Within DFT (r2SCAN), Bi2O2Se in I4/mmm (at 2.5 GPa) is found to have a lowest Γ-point phonon frequency excluding acoustic modes (imaginary reported as negative) of 48.40 1/cm, an orientation-averaged phonon thermal conductivity at room temperature of 2.935 W/(m K), a κ_L perpendicular to c at room temperature of 3.513 W/(m K), a κ_L along the c axis at room temperature of 1.780 W/(m K) and a mean κ_lat of the monoisotopic crystal at room temperature of 2.955 W/(m K). Experiment gives Bi2O2Se (I4/mmm) at ambient pressure a thermal conductivity of 1 W/(m K) (polycrystal, 295 K, measured total). Experiment gives Bi2O2Se (I4/mmm) at ambient pressure a thermal conductivity of 1.74 W/(m K) (single crystal, in the basal plane, 300 K, frequency-domain thermoreflectance) and a thermal conductivity of 0.92 W/(m K) (single crystal, along c, 300 K, frequency-domain thermoreflectance).

Within SevenNet-l3i5 (machine-learned potential), Ta3Ag in Pm-3n is found to have a cell volume per atom of 18.2 Å3/atom.

CmPt2 in Fd-3m, no. 227 was studied in hybrid DFT (HSE06), where its calculated E_g equals 0.00 eV.

zinc-blende CdS in F-43m, no. 216 (+4.5% shear strain between [001] and [110]) was studied in DFT (PBEsol) (remark: without LO-TO splitting), where its maximum zone-center phonon frequency (no LO-TO splitting) equals 233 1/cm. When CdS (F-43m) is measured, the highest zone-centre phonon is 246 cm⁻¹ (film, 4.1 nm, 100 K, in situ resonant Raman).

Within optB88-vdW, Mn3N in P6322 (remark: not the ground state) is found to have a net magnetic moment μ of 0.63 μB per atom.

MgBeGe2P4 in I-4 (-3.6% biaxial strain in the (001) plane, other dimensions held) was studied in DFT-LDA, where its E(ε) − E(0) equals 30.42 meV atom⁻¹ and its mean in-plane stress σ_∥ (positive = tensile) equals -7.597 GPa.

Within DFT (PBEsol), BaAl2C2 in P-3m1, no. 164 is found to have an elastic stiffness coefficient c33 of 259.3 GPa, an elastic stiffness coefficient c44 of 76.81 GPa, a ν_VRH of 0.200, a longitudinal acoustic velocity (polycrystalline average) of 6.826 km s⁻¹, a polycrystalline shear wave velocity of 4.182 km s⁻¹ and a Debye temperature from elastic constants of 557.5 K.

Hf2Se in P63/mmc, no. 194 was studied in HISS, where its calculated E_g equals 0.00 eV.

Within DFT-LDA, MnFe2Pt3 in P2/m, no. 10 (remark: not the ground state) is found to have a net magnetic moment μ of 1.69 μB per atom.

CsRb2Ir3S6 in Cm, no. 8 was studied in DFT-LDA, where its mixing enthalpy with respect to R3m CsIrS2 and R3m RbIrS2 equals 3.820 meV atom⁻¹.

Sc6InBi2S3 in C2/m, no. 12 was studied in DFT (r2SCAN), where its N(E) within ~0.4 eV of E_F equals 0.609 states/eV per atom.

Within MS1, Al2PAs in P-4m2 (at 4 GPa) is found to have a cell volume per atom of 21.0 Å3/atom.

Pb5Se4Te in R-3m (-1% biaxial strain in the (0001) plane) was studied in GFN1-xTB (tight binding), where its lowest Γ-point phonon frequency excluding acoustic modes (imaginary reported as negative) equals -60.75 1/cm.

Within DFT (r2SCAN), ordered Sc0.75In0.25N in P4/mmm, no. 123 (+0.5% uniaxial strain along [001]) is found to have an a-axis lattice constant of 3.209 angstrom, a c-axis lattice parameter of 9.184 angstrom, a density ρ of 5.366 g/cm3, an average distance from each atom to its closest neighbor of 2.251 angstrom, a distance from scandium to the closest atom in its first coordination shell of 2.225 angstrom and a longest Sc–X distance (X = first-shell neighbor) of 2.329 angstrom.

Within hybrid DFT (HSE06), chalcopyrite AgAlSe2 in I-42d, no. 122 is found to have a calculated E_g of 2.31 eV. Experimentally, it has a band gap of 2.55 eV (chalcopyrite).

VIrPb in F-43m, no. 216 was studied in DFT (r2SCAN), where its electron effective mass equals 0.46 mₑ.

CdZnPb2Sb4 in I-4, no. 82 was studied in DFT (r2SCAN), where its a-axis lattice constant equals 6.507 angstrom, its c-axis lattice parameter equals 13.14 angstrom, its density ρ equals 6.441 g/cm3 and its average distance from each atom to its closest neighbor equals 2.743 angstrom.

Within PET-OMat-S (machine-learned potential), Cu4SnSiS6 in Cm, no. 8 (-3.6% biaxial strain in the (001) plane, other dimensions held) is found to have an E(ε) − E(0) of 27.14 meV atom⁻¹ and a mean in-plane stress σ_∥ (positive = tensile) of -6.871 GPa.

Within DFT (PBEsol), Rb4IrO4 in C2/m, no. 12 is found to have a formation energy of -1.21 eV per atom.

TiVO3 in R3c was studied in vdW-DF-cx (remark: not the ground state; doubtful: it includes the strain energy of another functional's geometry), where its mixing enthalpy with respect to R-3c V2O3 and R-3c Ti2O3 equals 2.436 meV atom⁻¹.

Within DFT (PBEsol), Sr2PdPtGe6 in Amm2, no. 38 is found to have a Debye temperature from elastic constants of 253.4 K.

Zr2TiPdSi4 in Pm was studied in DFT (PBEsol), where its density ρ equals 5.887 g/cm3, its average distance from each atom to its closest neighbor equals 2.525 angstrom, its a-axis lattice constant equals 5.163 angstrom, its length of lattice vector b equals 3.761 angstrom, its c-axis lattice parameter equals 6.531 angstrom and its β angle of the conventional unit cell equals 92.90 deg.

Within DFT (PBEsol), AcHgO6I in P312, no. 149 (+3% biaxial strain in the (10-10) plane, other dimensions held) (remark: doubtful) is found to have an average high-frequency dielectric constant of 4.273 and a long-wavelength index of refraction (isotropic average) of 2.067.

Within DFT (PBEsol), CaTiO3 in R-3, no. 148 is found to have a static dielectric constant of 19.1. In the lab, CaTiO3 (perovskite, Pnma) shows a static permittivity of 160 (ceramic, 298 K).

Y3NbO7 in Cmcm, no. 63 was studied in DFT (PBEsol) (remark: doubtful), where its electron effective mass equals 1.98 mₑ.

Pb3CdS2Se2 in R3m, no. 160 was studied in DFT-LDA (remark: doubtful: it includes the strain energy of another functional's geometry), where its formation energy equals -0.53 eV per atom.

Within DFT-LDA, CaAl2S4 in I422, no. 97 (remark: doubtful) is found to have a direction-averaged hole mass m_h (harmonic mean) of 1.037 mₑ.

Within Stillinger-Weber (force field), HgZnSe2 in Cm (at 2 GPa) is found to have a cell volume per atom of 24.5 Å3/atom.

Within hybrid DFT (HSE06), EuLaZn3In in P3m1, no. 156 is found to have a net magnetic moment μ of 1.23 μB per atom.

Within r2SCAN+D3(BJ)-ATM, NaIrS2 in R-3m (remark: without LO-TO splitting) is found to have a maximum zone-center phonon frequency (no LO-TO splitting) of 350 1/cm.

CdZnGe2As4 in I-4, no. 82 was studied in DFT-LDA (remark: doubtful: it includes the strain energy of another functional's geometry), where its formation energy equals -0.08 eV per atom.

SiO2 in I-42d, no. 122 (+3% uniaxial strain along [110], other dimensions held) was studied in SCAN+rVV10, where its calculated direct band gap equals 6.323 eV. In experiments on unstrained SiO2 (P42/mnm), the optical gap is 8.75 eV (single crystal, 290 K, optical absorption threshold).